r2SCAN+D3(BJ) predicts that wurtzite AlAs (on the lattice of GaAs) has a calculated bandgap of 2.13 eV. Experimentally, unstrained AlAs (zinc blende, F-43m) has a band gap of 2.2 eV (300 K).
DFT (PBE) gives Ag7Cu5Sn3Sb (Pmm2) a volume per atom of 17.7 Å³/atom.
DFT (LDA) predicts that MoVP2I2 (P-6m2) (at 1.5 GPa) has a density of electronic states g(E) within roughly 0.2 eV on either side of the Fermi level of 1.129 states/eV per atom, a spin polarization near E_F of 36.98 % and a largest atomic spin magnetic moment of 1.120 Bohr magnetons.
HSE06@PBE gives ordered Mg0.25Zn0.75O (Cm) (+2.4% biaxial strain in the (100) plane, other dimensions held) a calculated minimum direct band gap of 2.993 eV. In the lab, Mg0.25Zn0.75O (alloy, wurtzite, P63mc) shows a band gap of 3.8 eV (film, 300 K, optical absorption).
DFT (PBEsol) gives Ba2VNbO6 (P4/mmm) (-0.75% uniaxial strain along [001]) an a of 4.025 Å, a lattice constant c of 7.967 Å, a crystal density of 6.620 g/cm³, an avg. NN distance r_NN of 2.151 Å, a minimum distance from V to its nearest neighbors of 2.002 Å and a first-shell V bond distance (max.) of 2.012 Å.
DFT (PBEsol) predicts that InGaN2 (Cm) (-4.5% uniaxial strain along [001]) has a m_e* of 0.07 m₀.
DFT (PBE) gives TiPt7Si5Ge3 (Pm) (remark: doubtful: it includes the strain energy of another functional's geometry) an E_form of -0.54 eV/atom.
DFT (PBE) gives A15 Nb3Sn (Pm-3n) (remark: doubtful: it includes the strain energy of another functional's geometry) an E_form of -0.13 eV/atom. Experimentally, NbSn0.3333 (alloy, Pm-3n) has a formation enthalpy of -21.59 kJ/mol (298 K, Knudsen effusion mass spectrometry at high temperature).